r²SCAN predicts that tetragonal Cs2SiCl5Br (No. 107) has a density of 3.278 g/cm³, a mean distance to the nearest neighbour of 2.573 Å, a lattice constant a of 7.381 Å, a lattice constant c of 10.25 Å and a mean distance from the Si site to its 6 nearest neighbours of 2.265 Å. r²SCAN predicts that rhombohedral Mg2Cu3Bi (No. 166) has a density of 6.773 g/cm³, a mean distance to the nearest neighbour of 2.668 Å, a lattice constant a of 4.883 Å, a lattice constant c of 15.96 Å and a mean distance from the Bi site to its 6 nearest neighbours of 3.011 Å. r²SCAN gives trigonal MgPb3Sn2S6 (No. 156) a density of 6.091 g/cm³, a mean distance to the nearest neighbour of 2.873 Å, a lattice constant a of 4.085 Å, a lattice constant c of 20.29 Å and a mean distance from the S site to its 6 nearest neighbours of 2.905 Å. r²SCAN predicts that tetragonal Ga4PAsSb2 (No. 115) has a density of 5.216 g/cm³, a mean distance to the nearest neighbour of 2.498 Å, a lattice constant a of 4.140 Å, a lattice constant c of 11.67 Å and a mean distance from the Ga site to its 4 nearest neighbours of 2.535 Å. r²SCAN predicts that orthorhombic Mg2CdO3 (No. 47) has a density of 5.350 g/cm³, a mean distance to the nearest neighbour of 2.163 Å, a lattice constant a of 3.098 Å, a lattice constant b of 4.442 Å, a lattice constant c of 9.429 Å and a mean distance from the Cd site to its 6 nearest neighbours of 2.261 Å. r²SCAN gives rhombohedral HgPb3S3Se (No. 160) a density of 8.037 g/cm³, a mean distance to the nearest neighbour of 2.926 Å, a lattice constant a of 4.193 Å, a lattice constant c of 40.60 Å and a mean distance from the Hg site to its 6 nearest neighbours of 2.828 Å. r²SCAN gives cubic Sn3InO (No. 221) ((001) plane strained biaxially by -1%) a density of 7.099 g/cm³, a mean distance to the nearest neighbour of 2.618 Å, a shortest distance from Sn to its first shell of neighbours of 2.409 Å, a longest distance from Sn to its first shell of neighbours of 2.453 Å and a strain normal to the (001) plane of 0.812 %. r²SCAN gives tetragonal AgIn2SbS2 (No. 119) a density of 5.182 g/cm³, a mean distance to the nearest neighbour of 2.595 Å, a lattice constant a of 4.330 Å, a lattice constant c of 17.89 Å and a mean distance from the Sb site to its 4 nearest neighbours of 2.771 Å. r²SCAN predicts that trigonal CdZn3O4 (No. 156) has a density of 6.042 g/cm³, a mean distance to the nearest neighbour of 1.984 Å, a lattice constant a of 3.290 Å, a lattice constant c of 10.92 Å and a mean distance from the O site to its 4 nearest neighbours of 2.030 Å. r²SCAN predicts that orthorhombic Cu2ZnGeS2Se2 (No. 42) has a density of 5.035 g/cm³, a mean distance to the nearest neighbour of 2.312 Å, a lattice constant a of 7.619 Å, a lattice constant b of 7.724 Å, a lattice constant c of 10.92 Å and a mean distance from the Ge site to its 4 nearest neighbours of 2.334 Å. HSE gives monoclinic In2GaAlP2As2 (No. 8) a density of 4.601 g/cm³, a mean distance to the nearest neighbour of 2.446 Å, a lattice constant a of 13.61 Å, a lattice constant b of 4.091 Å, a lattice constant c of 7.087 Å and a β of the conventional cell of 100.0 °. HSE predicts that NaCaAsO4 (I-4) has a density of 2.692 g/cm³, a mean distance to the nearest neighbour of 1.868 Å, a lattice constant a of 5.551 Å, a lattice constant c of 8.085 Å and a mean distance from the Ca site to its 4 nearest neighbours of 2.257 Å. HSE gives NaBeAs (P-6m2) a density of 3.099 g/cm³, a mean distance to the nearest neighbour of 2.520 Å, a lattice constant a of 3.798 Å, a lattice constant c of 4.587 Å and a mean distance from the As site to its 3 nearest neighbours of 2.193 Å. Measurements on NaBeAs (Ni2In type, P63/mmc) find a density of 3.16 g/cm³ (directly measured density). GGA-PBEsol predicts that tetragonal Ba3La (No. 139) has a density of 4.742 g/cm³, a mean distance to the nearest neighbour of 4.086 Å, a lattice constant a of 5.778 Å, a lattice constant c of 11.56 Å and a mean distance from the La site to its 12 nearest neighbours of 4.086 Å. r²SCAN predicts that hexagonal IrCu2 (No. 189) has a density of 13.67 g/cm³, a mean distance to the nearest neighbour of 2.505 Å, a lattice constant a of 7.324 Å, a lattice constant c of 2.505 Å and a mean distance from the Ir site to its 11 nearest neighbours of 2.592 Å. r²SCAN predicts that cubic NbW3 (No. 223) has a density of 16.03 g/cm³, a mean distance to the nearest neighbour of 2.631 Å, a lattice constant a of 5.111 Å, a mean distance from W to its 12 nearest neighbours of 2.943 Å and a mean distance from Nb to its 12 nearest neighbours of 2.857 Å. r²SCAN predicts that tetragonal Zr2NbRh (No. 123) has a density of 8.308 g/cm³, a mean distance to the nearest neighbour of 2.882 Å, a lattice constant a of 3.315 Å, a lattice constant c of 6.882 Å and a mean distance from the Rh site to its 14 nearest neighbours of 3.070 Å. r²SCAN predicts that orthorhombic Cs2SiP2 (No. 72) has a density of 3.534 g/cm³, a mean distance to the nearest neighbour of 2.772 Å, a lattice constant a of 7.550 Å, a lattice constant b of 14.30 Å, a lattice constant c of 6.194 Å and a mean distance from the Cs site to its 10 nearest neighbours of 3.744 Å. Experimentally, it has a = 7.462, b = 14.127, c = 6.196 Å (diffraction, on the paper's own axes). r²SCAN gives trigonal Cd7ZnS8 (No. 156) a density of 4.667 g/cm³, a mean distance to the nearest neighbour of 2.503 Å, a lattice constant a of 4.112 Å, a lattice constant c of 26.94 Å and a mean distance from the S site to its 4 nearest neighbours of 2.522 Å. r²SCAN predicts that CaZn2WO6 (R3) has a density of 6.301 g/cm³, a mean distance to the nearest neighbour of 1.930 Å, a lattice constant a of 5.374 Å, a lattice constant c of 14.25 Å and a mean distance from the W site to its 6 nearest neighbours of 1.936 Å. HSE gives Si3GeS4Se4 (P1) a density of 3.300 g/cm³, a mean distance to the nearest neighbour of 2.192 Å, a lattice constant a of 6.090 Å, a lattice constant b of 6.093 Å, a lattice constant c of 8.185 Å and a mean distance from Ge to its 4 nearest neighbours of 2.302 Å. r²SCAN gives rhombohedral MgZn4S5 (No. 166) a density of 4.491 g/cm³, a mean distance to the nearest neighbour of 2.539 Å, a lattice constant a of 3.601 Å, a lattice constant c of 44.06 Å and a mean distance from the S site to its 6 nearest neighbours of 2.546 Å. r²SCAN gives cubic MgTaRh2 (No. 225) a density of 11.20 g/cm³, a mean distance to the nearest neighbour of 2.705 Å, a lattice constant a of 6.246 Å and a mean distance from the Rh site to its 8 nearest neighbours of 2.705 Å. r²SCAN predicts that tetragonal Sr2CuO4 (No. 139) has a density of 5.535 g/cm³, a mean distance to the nearest neighbour of 2.081 Å, a lattice constant a of 3.851 Å, a lattice constant c of 12.25 Å and a mean distance from the Cu site to its 6 nearest neighbours of 1.921 Å. Measurements on it find a = 3.795, c = 12.507 Å (oxygen content 4-δ). r²SCAN gives Cu3Au-type Ni3In (ε_[001] = -2.4%, uniaxial) a density of 9.594 g/cm³, a mean distance to the nearest neighbour of 2.597 Å, a shortest distance from In to its first shell of neighbours of 2.597 Å, a longest distance from In to its first shell of neighbours of 2.641 Å and a mean transverse strain of 0.967 %. HSE06+D3 predicts that SeAsPO6F2 (P3) has a density of 3.485 g/cm³, a mean distance to the nearest neighbour of 1.633 Å, a lattice constant a of 5.046 Å, a lattice constant c of 6.891 Å, a mean distance from P to its 4 nearest neighbours of 1.523 Å and a mean distance from As to its 4 nearest neighbours of 1.680 Å. GGA-PBEsol predicts that tetragonal Sc2RuPt (No. 123) has a density of 9.733 g/cm³, a mean distance to the nearest neighbour of 2.760 Å, a lattice constant a of 3.234 Å, a lattice constant c of 6.299 Å and a mean distance from the Pt site to its 8 nearest neighbours of 2.809 Å. r²SCAN predicts that Ga8PAs7 (R3m) has a density of 5.153 g/cm³, a mean distance to the nearest neighbour of 2.434 Å, a lattice constant a of 3.988 Å, a lattice constant c of 78.14 Å and a mean distance from the Ga site to its 4 nearest neighbours of 2.442 Å. r²SCAN predicts that Sn4Ge2Si3C3 (Cm) has a density of 5.216 g/cm³, a mean distance to the nearest neighbour of 2.200 Å, a lattice constant a of 6.545 Å, a lattice constant b of 11.34 Å, a lattice constant c of 6.352 Å and a β of the conventional cell of 90.02 °. GGA-PBEsol predicts that Gd4O4SeS (C2/m) has a density of 7.813 g/cm³, a mean distance to the nearest neighbour of 2.413 Å, a lattice constant a of 14.97 Å, a lattice constant b of 3.836 Å, a lattice constant c of 6.644 Å and a β of the conventional cell of 116.3 °. r²SCAN predicts that cubic Sc3InN4 (No. 215) has a density of 4.316 g/cm³, a mean distance to the nearest neighbour of 2.113 Å, a lattice constant a of 4.900 Å, a mean distance from In to its 4 nearest neighbours of 2.179 Å and a mean distance from Sc to its 4 nearest neighbours of 2.103 Å. r²SCAN predicts that tetragonal VCuAl (No. 107) has a density of 5.995 g/cm³, a mean distance to the nearest neighbour of 2.567 Å, a lattice constant a of 2.712 Å, a lattice constant c of 10.65 Å and a mean distance from the V site to its 12 nearest neighbours of 2.670 Å.